DFT results

IrTe2 [No. 12] / vdW-DF-cx / average volume per atom: 23.9 Å^3/atom [experiment: IrTe2 (C2): volume = 23.77 Å³/atom (100 K, diffraction)]
CaO2 [No. 71] / r²SCAN / average volume per atom: 12.7 Å^3/atom
Si(SeO3)2 [No. 14] / r²SCAN / average volume per atom: 12.1 Å^3/atom
SiS2 [No. 142] / r2SCAN+rVV10 / average volume per atom: 22.6 Å^3/atom [experiment: SiS2 (I-42d): volume = 21.34 Å³/atom (diffraction)]
Cs2K4Pd3C6 [P31m] / r²SCAN / average volume per atom: 25.9 Å^3/atom
K4ZnSeS2 [No. 2] / HSE06 / average volume per atom: 31.9 Å^3/atom
Na4Ba4CaCd3Ga4Se16 [I-4] / r²SCAN / average volume per atom: 28.2 Å^3/atom
Sr3Sn4S5 [No. 166] / r2SCAN+rVV10 / average volume per atom: 30.9 Å^3/atom